* monoclinic BiIn2SbTe4 in P2/m, no. 10, neutral In_Bi, 32-atom cell: DFT (r2SCAN) average nearest-neighbor outward relaxation at the defect site 0.010 Å, maximum host-atom displacement 0.059 Å
* monoclinic Pd4Zr3Ge2Si2 in C2/m, no. 12, neutral V_Zr (6-fold site), 33-atom cell: DFT (r2SCAN) density of states within about 0.4 eV of the Fermi energy 0.344 states/eV per atom
* monoclinic Y5LaAs6 in C2/m, no. 12: PET-OMAD-S (machine-learned potential) Debye temperature from elastic constants 303.2 K
* orthorhombic Al3Au2NiZrSc2 in Amm2, no. 38, (010) surface, 18.7 Å film: DFT (LDA) (remark: doubtful: it includes the strain energy of another functional's geometry) specific surface energy 1.88 J/m2
* NaReF6 in Fm-3m, (110) surface, 8.9 Å film: DFT (r2SCAN) specific surface energy 0.10 J/m2
* orthorhombic IrCoTa2Ge2 in Pmc21, no. 26: OFR2 (remark: doubtful: it includes the strain energy of another functional's geometry) enthalpy of formation -0.44 eV atom⁻¹
* hexagonal GaNaSi in P63/mmc, no. 194, (11-20) surface, 8.2 Å film: DFT (r2SCAN) ionisation energy 4.18 eV
* monoclinic Cu2Pd6V in C2/m, no. 12: DFT (PBEsol) density of states within about 0.4 eV of the Fermi energy 0.916 states/eV per atom
* orthorhombic Sc2Si3 in Fdd2, no. 43, (100) surface, 9.0 Å film: hybrid DFT (HSE06) (remark: doubtful: it includes the strain energy of another functional's geometry) specific surface energy 1.20 J/m2
* 4H-ZnS: hybrid DFT (HSE06) theoretical largest eigenvalue gap in the neighborhood of the Fermi level 3.435 eV, theoretical energy separation between the highest filled and lowest empty states 3.435 eV [lab value: band gap = 3.85 eV (4H)]
* monoclinic ordered MgZr0.5Ti0.5N2 in P2/m, no. 10, Ta_Zr, 1 in 4: DFT (PBEsol) substitution energy E_sub 0.48 eV
* Pd6NiCu in P4/mmm, Ir substituting for Ni, 1 in 4: DFT (PBEsol) substitution energy E_sub 0.37 eV
* tetragonal PtHfSr in P4/nmm, no. 129, (100) surface, 7.0 Å film: r2SCAN+SOC (remark: doubtful: it includes the strain energy of another functional's geometry) specific surface energy 1.22 J/m2
* Ta5W4Ru in P4/mmm, (110) surface, 6.8 Å film: hybrid DFT (HSE06) (remark: doubtful: it includes the strain energy of another functional's geometry) specific surface energy 3.33 J/m2
* La2PdGe2 in C2/m, (010) surface, 4.4 Å film: rev-vdW-DF2 (remark: doubtful: it includes the strain energy of another functional's geometry) specific surface energy 1.24 J/m2
* Co2Pd3Ni3 in Cm, Cu substituting for Pd (next to 4 Co, 5 Ni and 3 Pd), 1 in 9: N12 (remark: doubtful: it includes the strain energy of another functional's geometry) substitution energy E_sub 0.02 eV
* CsCuZrSe3 in Cmcm: DFT (r2SCAN) a-axis length 3.930 Å, unit cell dimension b 16.11 Å, c-axis lattice parameter 10.26 Å [lab value: a = 3.903 Å (153 K, on the paper's own axes)]
* La3Ag2Al7 in R-3m, neutral La vacancy (20-fold site), 48-atom cell: HSEsol density of states within about 0.4 eV of the Fermi energy 0.365 states/eV per atom
* trigonal ordered SnS1.2Se0.8 in P3m1, no. 156, neutral V_Sn (site 2 of 5), 45-atom cell, from the pure elements: DFT (r2SCAN) (remark: doubtful: it includes the strain energy of another functional's geometry) E_form 2.99 eV
* orthorhombic CuFrO2 in Cmcm, no. 63: DFT (PBEsol) softest optical mode frequency at q = 0 (negative if unstable) 44.53 cm⁻¹
* monoclinic ordered Ga0.25In0.75Sb0.625P0.125As0.25 in Cm, no. 8: hybrid DFT (HSE06) (remark: doubtful: it includes the strain energy of another functional's geometry) mixing energy relative to GaIn3P3As and GaIn3Sb3As in the Pm structure 17.63 meV per atom
* monoclinic Lu2Ge2O7 in C2/m, no. 12, S_O (site 3 of 3), 1 in 21: r2SCAN+D3(BJ)-ATM (remark: doubtful: it includes the strain energy of another functional's geometry) substitution energy E_sub 3.01 eV
* Bi in P63/mmc, (10-10) surface, 9.3 Å film: hybrid DFT (HSE06) theoretical energy gap 0.00 eV [lab value: Bi (phase not stated): band gap = 0.8 eV (monolayer, planar honeycomb bonded to SiC(0001), topologically nontrivial gap)]
* monoclinic AlKS2 in C2, no. 5, Zn_Al (site 2 of 2), 1 in 8: DFT (r2SCAN) a-axis length 11.96 Å, unit cell dimension b 7.103 Å, c-axis lattice parameter 5.827 Å, mean distance between the dopant and its 4 nearest neighbours 2.311 Å, relative change in volume per atom -0.274 %